AuAlTe2 (space group P3m1) / WC / density of states within about 0.2 eV of the Fermi level 0.269 states/eV per atom / mean Fermi velocity 3.322 10⁵ m/s
BaSr2Zn3O6 (space group C2) / revPBE (remark: without LO-TO splitting) / top optical phonon 568 cm-1
C15 Laves phase BaPd2, (001) in-plane biaxial strain of +2.4%, no out-of-plane cell relaxation / r2SCAN (remark: doubtful) / density of states within about 0.2 eV of the Fermi level 0.198 states/eV per atom
C, sheet, +1% uniaxial strain in its plane, at right angles to a shortest lattice vector / GFN1-xTB (tight binding) (remark: doubtful: the k-mesh, or the interpolation on it, may be too coarse; without LO-TO splitting) / top optical phonon 1506 cm-1
ZnNiO2 (space group No. 12) / LDA (remark: not the ground state) / calculated band gap 0.0 eV
Li2CuClBr2 (space group P3m1) / PBE+D3(BJ) / lattice constant a 3.744 Å / lattice constant c 8.993 Å / density 4.148 g/cm³ / mean distance to the nearest neighbour 2.594 Å
PbGeSi2O8 (space group No. 156) / r2SCAN / hole mass (harmonic mean over directions) 2.321 m_e
HfPtTe4 (space group No. 10) / rev-vdW-DF2 / density of states within about 0.2 eV of the Fermi level 0.394 states/eV per atom
BiSbSe3, sheet, +1.2% biaxial strain in its plane / PBEsol / mean distance to the nearest neighbour 2.857 Å / height between the outermost atoms 6.828 Å / shortest distance from Bi to its first shell of neighbours 2.846 Å / longest distance from Bi to its first shell of neighbours 3.058 Å
In2Al2As3P (space group Amm2) / PET-OMat-S (machine-learned potential) / energy relative to the Fmm2 order 3.375 meV/atom
CuGaS2 (space group P4/mmm), +2% uniaxial strain along [001] / PBEsol (remark: without LO-TO splitting) / top optical phonon 291 cm-1; vs measured: unstrained CuGaS2 (chalcopyrite, I-42d): highest zone-centre phonon 372 cm⁻¹ (Raman spectroscopy)
CrMoC2 (space group No. 123) / PBEsol / net moment 0.4 μB/atom
zincblende gallium(III) arsenide (space group No. 216), (001) in-plane biaxial strain of +3%, no out-of-plane cell relaxation / SevenNet-0 (machine-learned potential) / energy relative to the unstrained cell 16.10 meV/atom / mean in-plane stress, positive in tension 3.365 GPa
Ni3Cu (space group No. 187) / PBE / density of states within about 0.2 eV of the Fermi level 1.497 states/eV per atom / mean Fermi velocity 2.155 10⁵ m/s / spin polarisation near the Fermi level -75.49 % / largest spin moment on one atom 0.670 μB
Au2CuIn (space group No. 123), biaxially strained by +1% in the (001) plane / PET-MAD-S 1.6 (machine-learned potential) / energy relative to the unstrained cell 0.453 meV/atom / mean in-plane stress, positive in tension 0.439 GPa
SiGe (space group P21) / HSEsol / calculated smallest direct gap 1.356 eV
YNbAs2Cl2 (space group P-6m2), on the lattice of BiNbAs2Cl2 / LAK / calculated band gap 0.0 eV
PtCo4Al7 (space group No. 47) / PBE / volume 15 Å³/atom
Fe2Pd3 (space group I4/mmm) / PBE / density of states within about 0.2 eV of the Fermi level 0.983 states/eV per atom / spin polarisation near the Fermi level -73.13 % / largest spin moment on one atom 3.158 μB
PbZrN2 (space group No. 156), P = 3 GPa / PET-OMAD-S+D3(BJ) (machine-learned potential) / volume 18 Å³/atom
NaCuHfN2 (space group P-4m2) / r2SCAN / volume 15 Å³/atom
NbSi5C6 (space group No. 156) / GFN1-xTB (tight binding) (remark: without LO-TO splitting) / top optical phonon 822 cm-1
chalcopyrite AgInSe2 (space group I-42d) / PBE+D4 / volume 28 Å³/atom; vs measured: volume 27.00 Å³/atom (diffraction)
CoNi (space group No. 74) / MACE-MPA-0 (machine-learned potential) / volume 11 Å³/atom